Calculated properties

According to BEEF-vdW, Fe2PtNi(100) (space group I4/mmm) (3.6 Å thick) has a net spin moment of 1.8 μ_B/atom. According to DFT (r2SCAN), the neutral point defect Va_{Te} in Ag3GaTe4 (space group I-42m) (32-atom simulation cell) has an average DOS within approximately ±0.4 eV of the Fermi level of 0.532 states/eV per atom. When FePd3 (Pm-3m) is measured, the ordered moment is 2.7 μB (Cu3Au type, for Fe). According to HISS, L12 FePd3 (space group Pm-3m) has an average DOS within approximately ±0.4 eV of the Fermi level of 0.357 states/eV per atom, a near-EF spin polarization of -30.45 % and a maximum local spin moment of 3.892 μB. At the DFT (r2SCAN) level, OsRuP4(110) (space group P2/m) (12.6 Å thick) shows a vacuum work function of 5.0 eV. At the EV93 level, orthorhombic ZnSiN2 (space group Pna21) shows a calculated width of the largest electronic gap close to EF of 3.625 eV and a calculated gap between the highest occupied and lowest unoccupied levels of 3.625 eV. At the PBEsol+DMFT level, Ca2MnN3 (space group P-1) shows a highest long-lived on-site d-electron moment in the paramagnetic (PM) phase of 0.592 μB, a max. d-shell μ_inst of 1.895 μB and a quasiparticle mass enhancement 1/Z of 1.639. According to DFT (r2SCAN), Zr3PtCu2Al3(10-10) (space group P-62m) (5.7 Å thick) has an average DOS within approximately ±0.2 eV of the Fermi level of 0.946 states/eV per atom. At the DFT (r2SCAN) level, the (10-11) surface of AlB2-type ZrB2 (space group P6/mmm) (8.6 Å film) shows an average DOS within approximately ±0.2 eV of the Fermi level of 0.225 states/eV per atom. At the SCAN level, MgCd3TeSe3 (space group R3m) shows a conduction-band effective mass of 0.13 m₀. According to DFT (LDA), the point defect Cd_{In} in NaAg2InCl6 (space group R3) (substituted fraction x = 1/4) (remark: doubtful) has a net μ_spin per cell of 0.000 μB and a maximum local spin moment of 0.000 μB. According to r²SCAN+D3(BJ), a sheet of MgV2Cl6 (space group C2/m) (1 layer) (remark: not the ground state; doubtful) has a hole effective mass mh* harmonically averaged over directions of 4.196 m₀. At the PBEsol+D3 level, the (001) surface of AgCuO2 (space group P21/c) (4.8 Å film) shows a vacuum work function of 5.9 eV. According to DFT-PBEsol, Cd3HgSe2S2 (space group Amm2) (remark: doubtful: the gap is so narrow that the bands may be inverted) has a conduction-band effective mass of 0.03 m₀. According to hybrid DFT (HSE06), the point defect P_{S} (site 4 of 4) in MgPb6S7 (space group P-1) (substituted fraction x = 1/14) has a calculated width of the largest electronic gap close to EF of 0.957 eV and a calculated gap between the highest occupied and lowest unoccupied levels of 0.000 eV. At the DFT-PBEsol level, the neutral point defect Mn_{Co} (site 1 of 2) in MnCo3Al4 (space group P4/mmm) (32-atom simulation cell) shows an average DOS within approximately ±0.4 eV of the Fermi level of 0.546 states/eV per atom, a near-EF spin polarization of -26.71 %, a net μ_spin per cell of 8.022 μB and a maximum local spin moment of 2.018 μB. At the TASK level, a 2D slab of Te2Se (space group P6_3mc) (4-layer stack) (remark: doubtful) shows an ionization potential (IP) of 5.8 eV. According to DFT (LDA), the neutral point defect Ge_{Te} in a sheet of GeTe (supercell of 36 atoms, under germanium-rich conditions) (remark: doubtful: it includes the strain energy of another functional's geometry) has a formation energy E_f of 1.4 eV. At the HSEsol+SOC level, ScZrIn(10-10) (space group P6_3/mmc) (4.3 Å thick) shows a vacuum work function of 3.6 eV. According to hybrid DFT (HSE06), the point defect Sn_{Ti} (3-fold site) in Ti3AlC2 (space group P6_3/mmc) (substituted fraction x = 1/24) has an average DOS within approximately ±0.4 eV of the Fermi level of 0.223 states/eV per atom. In the lab, ErAuSn (F-43m) shows a volume of 24.02 Å³/atom (diffraction). At the PBEsol+U level, MgAgAs-type ErAuSn shows a volume per atom of 24 Å³/atom. At the MS1 level, MoCu(110) (space group P4/mmm) (9.1 Å thick) shows a vacuum work function of 4.2 eV. At the DFT-PBEsol level, the (001) surface of celestine (SrSO4) (space group Pnma) (6.9 Å film) shows an electron affinity (EA) of 1.9 eV. According to hybrid DFT (HSE06), the point defect Mo_{Nb} in NbAs2 (space group C2/m) (substituted fraction x = 1/16) (remark: doubtful: it includes the strain energy of another functional's geometry) has a substitution energy of 1.1 eV. According to r²SCAN+D3(BJ)-ATM, the point defect Cl_{S} (site 2 of 3) in AlPS3Se (space group P1) (substituted fraction x = 1/18) (remark: doubtful: it includes the strain energy of another functional's geometry) has a substitution energy of 0.2 eV. According to MS-PBEl, CoGe2 (space group I4/mcm) has an average DOS within approximately ±0.2 eV of the Fermi level of 0.406 states/eV per atom. At the r²SCAN+SOC level, Pb substituting for Cr (14-fold site) in Cr (space group Pm-3n) (1 in 32) shows an average DOS within approximately ±0.4 eV of the Fermi level of 0.780 states/eV per atom. According to r²SCAN+SOC, Ag3In2Sn2 (space group C2/m) has an average DOS within approximately ±0.2 eV of the Fermi level of 0.312 states/eV per atom. At the DFT (r2SCAN) level, a (001) slab of CoNi2Al2 (around 7 Å in thickness, indices relative to the ordered structure's axes) shows a calculated electronic band gap of 0.0 eV. At the DFT (r2SCAN) level, the point defect Al_{Cd} in Na6CdGe2 (space group C2/m) (substituted fraction x = 1/4) shows an average DOS within approximately ±0.4 eV of the Fermi level of 0.191 states/eV per atom. At the AM05 level, the point defect Al_{In} (site 1 of 2) in Sc12TiIn3 (space group P4/mmm) (substituted fraction x = 1/6) shows an average DOS within approximately ±0.4 eV of the Fermi level of 1.426 states/eV per atom. According to rVV10, the neutral point defect Va_{S} (site 4 of 7) in TiMo3S7Se (space group Pm) (24-atom supercell, elemental reference states) has a formation energy E_f of 1.8 eV. According to DFT (r2SCAN), Ti6CSb2(111) (space group Fm-3m) (14.3 Å thick) has a γ_surf of 1.4 J/m^2.